PbYAgS2Se (Cmcm)
functional: PET-OMAD-S (machine-learned potential)
remark: without LO-TO splitting
top optical phonon: 267 cm-1

Au$_{2}$B (Pnnm)
functional: DFT-HSE06
density of states within about 0.4 eV of the Fermi level: 0.243 states/eV per atom
highest zone-centre vibration of the computed cell: 532.8 cm⁻¹

3R-CuAlO$_{2}$, +3% biaxial strain in the (10-10) plane, other dimensions held
functional: DFT (LDA)
remark: without LO-TO splitting
top optical phonon: 702 cm-1
experimental value: unstrained CuAlO2 (delafossite, R-3m): highest zone-centre phonon 767 cm⁻¹ (powder, Raman spectroscopy)

Sc$_{4}$AsS$_{3}$ (I4/mmm)
functional: HSE12
volume: 18.1 Å³/atom

CeAu2Al (Fm-3m), with the lattice vectors of CeAu2In
functional: TASK
density of states within about 0.2 eV of the Fermi level: 0.837 states/eV per atom
spin polarisation near the Fermi level: 45.34 %
largest spin moment on one atom: 0.803 μB

YScCSe (P$\bar{3}$m1)
functional: DFT-r2SCAN
density of states within about 0.2 eV of the Fermi level: 0.033 states/eV per atom

HfZr$_{2}$GeO$_{8}$ (P2/m)
functional: MS2
computed smallest direct gap: 2.675 eV

AlNb2B6 (P6/mmm)
functional: DFT-r2SCAN
density: 5.726 g/cm³
mean distance to the nearest neighbour: 1.968 Å
lattice constant a: 5.284 Å
lattice constant c: 3.331 Å
mean distance from the Al site to its 12 nearest neighbours: 2.409 Å